Relaxed structures from a DFT study of InN (P63mc) with S on 6.25% of the N sites (2.0×10²¹ cm⁻³); periodic array of neutral dopants, at the undoped r2SCAN lattice

They can include metastable forms, forms that only their symmetry keeps from distorting, and reference structures, such as a clean host or a free molecule. Many lattices were held, and may come from another functional.

A doped cell (In16N15S), relaxed in r2SCAN on the undoped crystal's lattice:
{"group": "P3m1", "cell": {"a": 7.095, "c": 11.444}, "sites": [["In", "1a", 0, 0, 0.2472], ["In", "1a", 0, 0, 0.7508], ["In", "1b", "1/3", "2/3", 0.0391], ["In", "1b", "1/3", "2/3", 0.4976], ["In", "3d", 0.3283, 0.1642, 0.4975], ["In", "3d", 0.3343, 0.1671, 0.0021], ["In", "3d", 0.5029, 0.0058, 0.2557], ["In", "3d", 0.5167, 0.0335, 0.74], ["N", "1a", 0, 0, 0.0584], ["N", "1a", 0, 0, 0.5627], ["N", "1b", "1/3", "2/3", 0.3073], ["N", "3d", 0.3293, 0.1647, 0.311], ["N", "3d", 0.3318, 0.1659, 0.8123], ["N", "3d", 0.5008, 0.0016, 0.5552], ["N", "3d", 0.5038, 0.0076, 0.0667], ["S", "1b", "1/3", "2/3", 0.8207]]}
